Computed values

With DFT-PBEsol, we obtain for Ni2 Sc3 Zn1 (P4/mmm, No. 123) ((100) in-plane biaxial strain of +2.4%, no out-of-plane cell relaxation) (remark: without LO-TO splitting) a highest Γ-point phonon frequency of 254 1/cm.
With PET-OMAD-S+D3(BJ) (machine-learned potential), we obtain for Mo3 S2 Se1 Te3 (Cm, No. 8) (external pressure of 4 GPa) (remark: without LO-TO splitting) a highest Γ-point phonon frequency of 418 1/cm.
With DFT-HSE06, we obtain for rock-salt GaN (Fm-3m) (-3% biaxial strain in the (111) plane) (remark: without LO-TO splitting) a highest Γ-point phonon frequency of 327 1/cm. In the lab, unstrained GaN (F-43m) shows a highest zone-centre phonon of 552 cm⁻¹.
Calculations on gamma TiAl (strained +2.4% in shear between [001] and [110]) with EAM (force field) (remark: without LO-TO splitting) yield a highest Γ-point phonon frequency of 416 1/cm.